Computed values

Within HSE06 hybrid DFT, CaMnZr2N4 in #63 is found to have a calculated min. direct gap of 0.67 eV.
Within GW (G₀W₀@r2SCAN), Na2SnO3 in #15 is found to have a calculated min. direct gap of 5.35 eV, a Z(VBM) of 0.77, a Z_CBM of 0.84, a calculated E_g^SOC of 5.28 eV and a calculated min. direct gap (incl. SOC) of 5.35 eV. As measured, it has a band gap of 4.2 eV (powder, diffuse reflectance at room temperature).
LiCePo2 in #166 was studied in HSE06 hybrid DFT, where its calculated min. direct gap equals 1.37 eV.
SrCa2Po3 in #71 was studied in r2SCAN+rVV10, where its calculated min. direct gap equals 2.38 eV and its calculated E_g^SOC equals 1.00 eV.
Fr4NpF10 in I4/m was studied in HSE06 hybrid DFT, where its calculated min. direct gap equals 1.75 eV.
Within HSE06 hybrid DFT, NaTlTeCl6 in P-31c is found to have a calculated min. direct gap of 3.09 eV, a calculated E_g^SOC of 2.61 eV and a calculated min. direct gap (incl. SOC) of 2.61 eV.
Within HSE06 hybrid DFT, LiTiI4 in #10 is found to have a calculated min. direct gap of 2.52 eV and a calculated E_g^SOC of 2.09 eV.
antiperovskite Ca3BiN in Pm-3m was studied in GW (G₀W₀@r2SCAN), where its calculated min. direct gap equals 1.41 eV, its Z(VBM) equals 0.75, its Z_CBM equals 0.77, its calculated E_g^SOC equals 1.07 eV and its calculated min. direct gap (incl. SOC) equals 1.07 eV.
Within HSE06 hybrid DFT, LuZn3N3 in #194 is found to have a calculated min. direct gap of 1.70 eV and a calculated E_g^SOC of 1.69 eV.
CdBeTe2 in #26 was studied in HSE06 hybrid DFT, where its calculated min. direct gap equals 2.46 eV, its calculated E_g^SOC equals 2.09 eV and its calculated min. direct gap (incl. SOC) equals 2.23 eV.
Na2MnPuS4 in #10 was studied in r2SCAN meta-GGA, where its calculated min. direct gap equals 0.46 eV and its calculated E_g^SOC equals 0.42 eV.
Within HSE06 hybrid DFT, Rb3UPu2Se6 in #12 is found to have a calculated min. direct gap of 1.06 eV.
CaFeTeO6 in P-31c was studied in HSE06 hybrid DFT, where its calculated min. direct gap equals 1.75 eV and its calculated E_g^SOC equals 1.62 eV.
CdSnSbAs in Cc was studied in HSE06 hybrid DFT, where its calculated min. direct gap equals 0.18 eV and its calculated E_g^SOC equals 0.00 eV.
Within HSE06 hybrid DFT, Sr2AlPaO6 in #14 is found to have a calculated min. direct gap of 5.39 eV, a calculated E_g^SOC of 5.15 eV and a calculated min. direct gap (incl. SOC) of 5.15 eV.
Cs3SbS4·H2O in #14 was studied in r2SCAN+rVV10, where its calculated min. direct gap equals 2.73 eV and its calculated E_g^SOC equals 2.71 eV.
Within HSE06 hybrid DFT, Ag3UI2Cl6 in #12 is found to have a calculated min. direct gap of 1.92 eV.
C12H18MoN6O3 in #148 was studied in HSE06 hybrid DFT, where its calculated min. direct gap equals 4.95 eV and its calculated E_g^SOC equals 4.90 eV.
Within HSE06 hybrid DFT, Tl2MnZr2Te6 in #12 is found to have a calculated min. direct gap of 0.71 eV.
Within HSE06 hybrid DFT, C6H4N2O2S in #14 is found to have a calculated min. direct gap of 3.58 eV and a calculated E_g^SOC of 3.58 eV.
Within HSE06 hybrid DFT, CsU(AsO4)2 in #164 is found to have a calculated min. direct gap of 3.93 eV.
CaZnOS in #36 was studied in HSE06 hybrid DFT, where its calculated min. direct gap equals 3.94 eV and its calculated E_g^SOC equals 3.94 eV. In experiments on CaZnOS (P63mc), the band gap is 3.7 eV (experimental value quoted from Sambrook et al. 2007) and the band gap is 4.27 eV (powder, diffuse reflectance).
Ba6NpO8 in #225 was studied in HSE06 hybrid DFT, where its calculated min. direct gap equals 2.54 eV.
CdIn4Sb4Se in R3m was studied in HSE06 hybrid DFT, where its calculated min. direct gap equals 0.32 eV, its calculated E_g^SOC equals 0.06 eV and its calculated min. direct gap (incl. SOC) equals 0.06 eV.